First-principles data

Compound  Space group  System  Theory  Remark  Result  experimental value
FePd  R-3m  -  DFT-LDA  -  net magnetic moment μ 1.62 μB per atom  Fe0.5Pd0.5 (alloy, Fm-3m): saturation moment per atom 1.586 μB
Ge1 O4 Sn1  P2_1/c, monoclinic  -  GGA-PBE  -  cell volume per atom 11.1 Å3/atom  -
Si3Ge2Sn  P3m1  neutral H interstitial, 24-atom cell  GGA-PBE  doubtful  M_tot per cell 0.003 μ_B; max. atomic spin moment m_s 0.000 μ_B  -
gold  -  (001) slab, 8.3 Å thick film  MACE-MPA-0 (machine-learned potential)  -  surface energy per unit area 0.88 J m⁻²  Au (fcc, Fm-3m): mean surface energy 1.4 J/m² (solid surface tension)